Simulation summary

## monoclinic ordered Sc₀.₅In₀.₂₅Al₀.₂₅N (Pm, No. 6), uniaxially strained by +2% along [010]
MACE-MPA-0 (machine-learned potential) results
volume: 14 A^3/atom

## orthorhombic GaIn₂Ni₃Ti₃ (Amm2, No. 38)
r²SCAN results
volume: 15 A^3/atom

## monoclinic Br₂CdClRb (P2₁/m, No. 11), ε_biax = -0.75% in the (001) plane
GGA-PBEsol results
volume: 31 A^3/atom

## InAlB2P4 (Pmm2)
GGA-PBEsol results
volume: 17 A^3/atom

## 1T-NbTe2 (P-3m1)
BEEF-vdW results
volume: 28 A^3/atom
experiment: NbTe2 (C2/m): volume = 26.20 Å³/atom (diffraction)

## rhombohedral Be₂CdTe₅Zn₂ (R3m, No. 160)
SevenNet-l3i5 (machine-learned potential) results
volume: 28 A^3/atom

## Hg3SnSeTe3 (P4/mmm)
OFR2 results
volume: 27 A^3/atom

## tetragonal ordered ZrSi₀.₅Ge₀.₅O₄ (I-4m2, No. 119)
r2SCAN-L results
volume: 11 A^3/atom